| Formula | Space group | Case | Theory | Remark | Result | measured |
|---|---|---|---|---|---|---|
| double perovskite Ba2MgTeO6 | - | - | HSE | - | calculated minimum vertical gap between the valence and conduction bands 3.94 eV | - |
| orthorhombic ScPtZn2 | Pmmn, no. 59 | - | r²SCAN | - | enthalpy of formation -0.8 eV per atom | - |
| tetragonal Ca7MgMo8O32 | I-4, no. 82 | - | r²SCANh | - | atomic volume 13 A^3/atom | - |
| tetragonal PdB2O4 | I-42d, no. 122 | - | r²SCAN | - | atomic volume 9 A^3/atom | volume 9.24 Å³/atom (diffraction) |
| Bi14Mo5O36 | C2 | interstitial Ag | r²SCAN, against HSE06's band edges | - | donor ionization energy 0.67 eV; E_A − E_V 2.97 eV; deepest defect energy level (above the VBM or below the CBM, whichever is closer) 0.68 eV | - |
| tetragonal Fe2Zn5 | P4/mbm, no. 127 | - | r²SCAN | - | shear modulus of elasticity 54 GPa; E-modulus 138 GPa | - |
| Pd2Zn | Pnma | (010) surface | RPA, on RPBE's structures | - | E_ads(H) from the RPA -0.32 eV | - |
| orthorhombic CuAsSe | Pbcn, no. 60 | neutral Cu vacancy (VCu) | r²SCAN | - | vacancy-induced change in total magnetic moment 0.00 Bohr magnetons | - |
| orthorhombic perovskite SrZrO3 | Pnma, no. 62 | - | QSGW | - | calculated E_gap 7.2 eV | - |
| Ni8Zn | P-31m | - | r²SCAN+rVV10 | - | mass density 9.29 g/cm3; formation energy ΔE_cp relative to the most competing phases 22 meV per atom; cohesive energy 4.59 eV per atom; D(E_F) 1.06 per eV per atom | - |
| triclinic Co2Ni13 | P-1, no. 2 | - | r²SCAN | - | shear modulus of elasticity 108 GPa; E-modulus 279 GPa | - |
| chalcopyrite-type CuPN2 | - | - | r²SCAN+rVV10 | - | mass density 5.35 g/cm3; formation energy ΔE_cp relative to the most competing phases -14 meV per atom; cohesive energy 4.64 eV per atom | - |
| A15 V3Ni | - | - | r²SCAN | - | calculated E_gap 0.0 eV | band gap 0 eV (A15, a metal, no gap) |
| orthorhombic Bi2InNbO7 | Imma, no. 74 | - | r²SCAN | - | enthalpy of formation -1.9 eV per atom | - |
| K2TiO3 | Cmcm | - | r²SCAN | - | magnetic moment per atom 0.0 μB/atom | - |
| orthorhombic Mn3Al4 | Immm, no. 71 | (100)-oriented surface | r²SCAN | - | specific surface energy 1.2 J/m2 | - |
| trigonal Zn5Te4Se | P3m1, no. 156 | Ge at the Te position (GeTe) | r²SCAN+rVV10, against HSE06's band edges | - | E_A − E_V 0.59 eV; deepest defect energy level (above the VBM or below the CBM, whichever is closer) 0.59 eV | - |
| rhombohedral Ag8Ta(BC4N4)7(CN)4 | R3, no. 146 | - | HSE | - | calculated minimum vertical gap between the valence and conduction bands 2.54 eV | - |
| Ti15PtSi16 | Cm | - | r²SCAN | - | enthalpy of formation -0.7 eV per atom | - |
| tetragonal KLiO | P4/nmm, no. 129 | - | TDDFT on the F centre (PBE0, in an embedded cluster) | - | band-averaged optical absorption energy of the F centre calculated with TD-DFT 3.89 eV; TD-DFT energy of the lowest component of the F-centre absorption band 3.519 eV; F-centre absorption band splitting by time-dependent density functional theory 0.55 eV | - |
| cubic Ni2GeO4 | Fd-3m, no. 227 | (100)-oriented surface | r²SCAN+U | with the H2O and NH3 split | adsorption energy difference (H2O minus NH3) at a metal or metalloid cation site -0.32 eV | - |
| Hf4C3 | R-3m | - | r²SCAN | - | enthalpy of formation -1.0 eV per atom | - |
| trigonal GaSiO3 | P-31m, no. 162 | - | r²SCAN+rVV10 | - | magnetic moment per atom 0.0 μB/atom | - |
| monoclinic SrAl2O4 | P21, no. 4 | - | DD-RSH-CAM with spin-orbit coupling | - | offset of the lowest direct gap above the band gap calculated with DD-RSH-CAM 0.09 eV | - |
| monoclinic BiCu16Al15Se16S16 | C2, no. 5 | (201)-oriented surface | r²SCAN | - | specific surface energy 0.5 J/m2 | - |
| tetragonal LiSc4O5 | I4/m, no. 87 | - | r²SCAN+rVV10 | - | shear modulus of elasticity 118 GPa; E-modulus 290 GPa | - |
| hexagonal CsSb4O6I | P6/mmm, no. 191 | (0001)-oriented surface | band alignment in G0W0 (on r²SCAN's bands) | about 1.0 eV less on a face of like energy | G0W0 ionization potential of the most stable surface 7.04 eV; G0W0 electron affinity 2.85 eV | - |
| monoclinic MnGe3S8F48 | C2/m, no. 12 | - | r²SCAN+rVV10 | - | shear modulus of elasticity 6 GPa; E-modulus 16 GPa | - |
| hexagonal TbPdTl | P-62m, no. 189 | - | r²SCAN | - | mass density 11.75 g/cm3; formation energy ΔE_cp relative to the most competing phases -24 meV per atom; D(E_F) 0.77 per eV per atom | - |
| cubic LiNi4Sb12 | Im-3, no. 204 | - | r²SCAN+rVV10 | - | magnetic moment per atom 0.0 μB/atom | - |
| Sc3GeTe2 | Fddd | - | r²SCAN+rVV10 | - | bulk modulus 73 GPa | - |
| orthorhombic AgInTeSe | I212121, no. 24 | - | r²SCAN | - | atomic volume 31 A^3/atom | - |